Calculated properties

Crystal; Space group; System; Functional; Remark; Result; lab value
1T-TiSe2; -; at 4 GPa, started as octahedral (1T); GAM; doubtful: it includes the strain energy of another functional's geometry; ΔH relative to R-3m -24.36 meV per atom; -
rhombohedral Mg2AlBiO6; R3, #146; -; DFT (PBEsol); -; formation energy -2.22 eV per atom; -
monoclinic Ca3MgZn2N2Bi2; Pm, #6; -; PET-OMat-S (machine-learned potential); doubtful: it relaxed to a cell whose proportions differ from the given one's by over 8%; lowest ω_opt(Γ) (< 0 if imaginary) 33.97 cm⁻¹; -
face-centered cubic Au; -; -1.5% biaxial strain in the (111) plane; MVS; -; calculated band gap 0.00 eV; unstrained Au (Fm-3m): band gap = 0 eV (a metal, no gap)
tetragonal AgAlSnO4; I-4, #82; -; DFT (r2SCAN); doubtful: the gap is so narrow that the bands may be inverted; electron effective mass m* 1.07 m₀; -
triclinic C6H16Al2Cl4N2; P-1, #2; at 1 GPa; TASK; -; direction-averaged hole mass m_h (harmonic mean) 3.005 m₀; -
orthorhombic MoSi2; Cmcm, #63; -; PBEsol+DMFT; -; "maximum dynamically screened moment of a d shell in the paramagnetic state 0.059 Bohr magnetons; maximum short-time (τ = 0) d-shell moment 1.681 Bohr magnetons; effective mass enhancement 1.056"; -
In5GaN2As4; Cm; -3% biaxial strain in the (010) plane, other dimensions held; DFT (PBEsol); -; "strain energy 20.90 meV per atom; average in-plane stress (σ_xx + σ_yy)/2 (tensile > 0) -5.039 GPa"; -